Calculated properties

ordered BeCd0.5Zn0.5S2 [P3m1]
functional: MACE-MPA-0 (machine-learned potential)
C44: 25.94 GPa
Poisson's ratio (Voigt–Reuss–Hill average): 0.304
longitudinal sound velocity vl (polycrystalline): 5.609 km s⁻¹
speed of sound (shear waves, polycrystal): 2.975 km s⁻¹
Debye temperature from elastic constants: 373.6 K

SrYIr4 [F-43m]
functional: PET-MAD-S 1.6 (machine-learned potential)
bulk modulus B: 168 GPa

InGaBP3 [P6_3mc], (0001)-plane biaxial strain: -1%
functional: r²SCAN
cell length a: 3.690 angstrom
cell parameter along the c axis: 19.04 angstrom
calculated density: 4.266 g/cm³
mean nearest-neighbour (NN) spacing: 2.206 angstrom
shortest Ga–neighbor distance in the first coordination shell: 2.309 angstrom
distance from Ga to its farthest first-shell neighbor: 2.309 angstrom

ordered Ta1.5Nb0.5Rh2In [Amm2], (010)-plane biaxial strain: +0.8%
functional: HSE06
average volume per atom: 17.0 Å^3/atom

3R β-CuCNS [R3m], uniaxially strained by +2% along [11-20]
functional: optPBE-vdW
average volume per atom: 17.9 Å^3/atom
experiment: unstrained CuCNS (Pbca): volume = 16.53 Å³/atom (diffraction)

Ba2HfS2Se2 [I4/mmm], +1.2% biaxial strain in the (001) plane
functional: r²SCAN
average volume per atom: 29.4 Å^3/atom

Al2B3P5 [Imm2]
functional: PET-OMAD-S (machine-learned potential)
Debye temperature from elastic constants: 725.3 K

silicon ditelluride [I-42d], uniaxially strained by -0.8% along [001]
functional: PET-OMat-S (machine-learned potential)
strain energy Es: 0.068 meV atom⁻¹
uniaxial normal stress (compression negative): -0.074 GPa

CsAuCdSe2 [Cmme], (001)-plane biaxial strain: -1.5%
functional: r²SCAN
min. optical phonon freq. at Γ (imag. as negative): 36.67 1/cm
mean electronic dielectric constant ε∞: 5.210
directionally averaged long-wavelength refractive index: 2.283

SiS2 [Pna21], +1.5% biaxial strain in the (001) plane
functional: SCAN+rVV10
average volume per atom: 22.0 Å^3/atom
experiment: unstrained SiS2 (I-42d): volume = 21.34 Å³/atom (diffraction)

RhSn2 [Fm-3m], (001)-plane biaxial strain: -2%
functional: PET-MAD-S 1.6 (machine-learned potential)
min. optical phonon freq. at Γ (imag. as negative): 136.5 1/cm

Cs2LiOCl [P4/mmm]
functional: PET-MAD-S 1.6 (machine-learned potential)
remark: without LO-TO splitting
top zone-centre optical mode: 617 1/cm

ZnAl5 [P-1]
functional: LDA
remark: doubtful: the cells may differ in a second way, such as a distortion that only some of them made, so their differences needn't come from the stated change
density of states within about 0.2 eV of the Fermi energy: 0.362 states/eV per atom

Y3InN [Pm-3m]
functional: PBEsol
min. optical phonon freq. at Γ (imag. as negative): 114.0 1/cm
electron-phonon coupling strength λ: 0.197
conduction-electron mean free path at 300 K: 10.70 nm

NaRhS2 [R-3m]
functional: r2SCAN+D3(BJ)-ATM
harmonic mean of the directional hole effective masses: 1.391 m₀

ordered W0.5Mo0.5Pt [Pmmm], lattice parameters set to WMoRh2 values
functional: rev-vdW-DF2
remark: doubtful
mean Fermi velocity ⟨vF⟩: 3.415 10⁵ m/s

BaSr4Te5 [C2/m]
functional: B1WC
calculated bandgap: 2.35 eV

TiCu3 [Fm-3m]
functional: r²SCAN
min. optical phonon freq. at Γ (imag. as negative): 156.4 1/cm

Cd5In2S8 [I-4m2]
functional: r²SCAN
average volume per atom: 25.7 Å^3/atom

MgV2Br6 [C2/m]
functional: r2SCAN+D3(BJ)
remark: not the ground state
mean distance d_avg of the 3 nearest atoms from the Br site: 2.646 angstrom

NiAu4Cd [P4/mmm]
functional: r²SCAN
remark: without LO-TO splitting
top zone-centre optical mode: 198 1/cm

LuCoIrGe2 [I-4m2], -0.75% biaxial strain in the (001) plane
functional: PBEsol
average volume per atom: 15.8 Å^3/atom

titanium(IV) selenide [P6_3mc]
functional: r2SCAN+D3(BJ)
remark: without LO-TO splitting
top zone-centre optical mode: 319 1/cm

GdCuO2 [P6_3/mmc], (0001) in-plane biaxial strain of -3%, no out-of-plane cell relaxation
functional: PBEsol+SOC
net magnetic moment μ: 1.74 μB per atom